{"compound": "Bi2Sb2Se3Te3", "space_group": "Cm", "method": "PBE+D3(BJ)", "lattice parameter along the a axis [Å]": 19.62, "unit-cell parameter b [Å]": 4.204, "c [Å]": 7.283, "mass density [g/cm^3]": 7.137, "nearest-neighbor distance averaged over all atoms [Å]": 2.933, "angle between the a and c axes of the conventional cell [°]": 97.17}
{"compound": "ordered Ta₁.₅Nb₀.₅O₅", "space_group": "#6", "method": "PBEsol", "remark": "doubtful: it includes the strain energy of another functional's geometry", "Ta₂O₅–Nb₂O₅ mixing energy (Pbam endmembers as reference) [meV/atom]": 0.580}
{"compound": "InGaAl2O6", "space_group": "R3", "system": "neutral In vacancy, 40-atom cell", "method": "PBE", "cell spin magnetic moment [μ_B]": 2.999, "maximum site-projected spin moment [μ_B]": 0.439}
{"compound": "Ru2Al3", "space_group": "I4/mmm", "system": "Ga substituting for Al (next to 9 Al and 5 Ru), 16.7% Ga", "method": "PBE", "electronic density of states near the Fermi level (within about 0.4 eV) [states/eV per atom]": 0.362}
{"compound": "ZrTi₂N₃(110) slab", "space_group": "#139", "system": "film thickness 8.7 Å", "method": "r2SCAN", "workfunction [eV]": 2.30}
{"compound": "Zr₄CN", "space_group": "#65", "method": "optB86b-vdW", "electronic density of states near the Fermi level (within about 0.2 eV) [states/eV per atom]": 0.632}
{"compound": "L12 TaCo3", "space_group": "Pm-3m", "system": "(111) surface, 4.1 Å film", "method": "PBEsol", "workfunction [eV]": 4.86}
{"compound": "ordered In₀.₅Ga₀.₅Se", "space_group": "#186", "method": "optB86b-vdW", "remark": "doubtful: it includes the strain energy of another functional's geometry", "formation enthalpy [eV atom⁻¹]": -0.50}
{"compound": "RuIr", "system": "(110)-oriented slab, t_film ≈ 8 Å, surface ∥ parent {100}_cubic, outermost Ir → Ni", "method": "PBEsol", "nearest-neighbor distance averaged over all atoms [Å]": 2.508, "vertical distance between the top and bottom atoms [Å]": 5.414, "d_NN between a substituted site and the rest of the film [Å]": 2.483}
{"compound": "NiP", "space_group": "Pbca", "system": "(010) surface, 6.9 Å film", "method": "PBE", "workfunction [eV]": 5.25}
{"compound": "GeSc₂Te₄(100) slab", "space_group": "#119", "system": "film thickness 5.8 Å", "method": "LDA", "E_surf [J/m²]": 0.33}
{"compound": "ordered H₂Cd₀.₅Zn₀.₅O₂", "space_group": "#10", "system": "2D form, N = 2 layers", "method": "LDA", "ionisation energy [eV]": 4.21}
{"compound": "B1 strontium monosulfide", "expt.": "volume 27.14 Å³/atom (diffraction)", "method": "PET-OMAD-S (machine-learned potential)", "average volume per atom [Å³/atom]": 26.6}
{"compound": "zabuyelite (dilithium carbonate)", "space_group": "#15", "system": "(001) facet, film thickness 5.8 Å", "method": "PBE", "CBM depth below vacuum [eV]": 1.02}
{"compound": "rock-salt silver monobromide", "expt.": "electronic permittivity 4.6 (table mostly at 300 K), refractive index 2.23 (at 670 nm)", "method": "PBEsol", "mean clamped-ion dielectric constant": 6.500, "n_avg (long-wavelength limit, mean over directions)": 2.549, "birefringence (n_e − n_o)": 0.000}
{"compound": "indium monoiodide(001) slab", "space_group": "#63", "system": "film thickness 11.7 Å", "method": "PET-OMAD-S (machine-learned potential)", "E_surf [J/m²]": 0.19}
{"compound": "Co2NiSi6", "space_group": "P-3m1", "system": "neutral Co-on-Ni antisite, 36-atom cell", "method": "PBE", "electronic density of states near the Fermi level (within about 0.4 eV) [states/eV per atom]": 0.280}
{"compound": "Sn₂Si₃CGe₄", "space_group": "#44", "system": "bismuth replacing germanium (Bi(Ge)) (site 1 of 4), 25% Bi substitution", "method": "r2SCAN", "electronic density of states near the Fermi level (within about 0.4 eV) [states/eV per atom]": 0.142}
{"compound": "zinc-blende indium mononitride(110) slab", "system": "film thickness 3.5 Å", "expt.": "InN (P63mc): electron affinity 5.7 eV", "method": "revTPSS", "CBM depth below vacuum [eV]": 4.20}
{"compound": "Zr₃Nb₂Ga₃", "space_group": "#193", "system": "cadmium replacing gallium (Cd(Ga)), 1 out of 12", "method": "r2SCAN+rVV10", "electronic density of states near the Fermi level (within about 0.4 eV) [states/eV per atom]": 0.625}
{"compound": "ordered NbAs₀.₂₅P₀.₇₅", "space_group": "#8", "system": "germanium replacing phosphorus (Ge(P)) (site 2 of 3), +1% (001) epitaxial strain ({101} in tetragonal indexing), dopant fraction 1/9", "method": "LDA", "lattice parameter along the a axis [Å]": 11.90, "unit-cell parameter b [Å]": 3.350, "c [Å]": 6.687, "average of the 6 shortest interatomic distances from the doping site [Å]": 2.577, "volumetric strain based on volume per atom [%]": 0.657}
{"compound": "CdZn2In2O6", "space_group": "R3m", "method": "PBEsol", "bulk modulus B [GPa]": 139}
{"compound": "Li2KAgF4", "space_group": "I-4", "system": "Hg substituting for K, 1 in 4", "method": "r2SCAN", "cell spin magnetic moment [μ_B]": 1, "maximum site-projected spin moment [μ_B]": 0.314}
{"compound": "In₃P₂As", "space_group": "#156", "method": "PBEsol", "lattice parameter along the a axis [Å]": 4.203, "c [Å]": 10.30}
{"compound": "InGa₅P₃As₃", "space_group": "#6", "method": "PW91", "theoretical band gap E_g [eV]": 0.47}
{"compound": "Sc3AlN4", "space_group": "I4/mmm", "system": "C substituting for N (next to 1 Al and 5 Sc), 1 in 16", "method": "PBE", "remark": "doubtful", "cell spin magnetic moment [μ_B]": 0.461, "maximum site-projected spin moment [μ_B]": 0.109}
{"compound": "CoCu", "space_group": "P-6m2", "method": "r2SCAN", "magnetic moment [μB/atom]": 0.89}
{"compound": "CdHgS2", "space_group": "R3m", "method": "PBEsol", "lattice parameter along the a axis [Å]": 4.147, "c [Å]": 20.25, "mass density [g/cm^3]": 6.228, "nearest-neighbor distance averaged over all atoms [Å]": 2.533, "minimum interatomic distance [Å]": 2.529}
{"compound": "Ta₂NbC₂Si", "space_group": "#107", "system": "molybdenum replacing niobium (Mo(Nb)), 1 out of 5", "method": "BLYP", "remark": "doubtful: it includes the strain energy of another functional's geometry", "substitution energy E_sub [eV]": 0.84}
{"compound": "ordered Mo₀.₂₅W₀.₇₅STe", "system": "2D form", "method": "PBE0@PBE", "remark": "doubtful", "CBM depth below vacuum [eV]": 4.02}
{"compound": "As₄P", "space_group": "#8", "system": "germanium replacing arsenic (Ge(As)) (site 3 of 8), 1 out of 24", "method": "PBE+D3(BJ)", "electronic density of states near the Fermi level (within about 0.4 eV) [states/eV per atom]": 0.162}
{"compound": "Sc₅InN₆", "space_group": "#65", "system": "neutral vacancy on the scandium sublattice (V(Sc)) (site 3 of 3), supercell of 24 atoms", "method": "r2SCAN", "remark": "doubtful: the moment doesn't fit the electron count, so bands are partly filled on this k-mesh", "theoretical max. energy gap near E_F [eV]": 0.763, "theoretical ε(lowest unoccupied) − ε(highest occupied) [eV]": 0.000}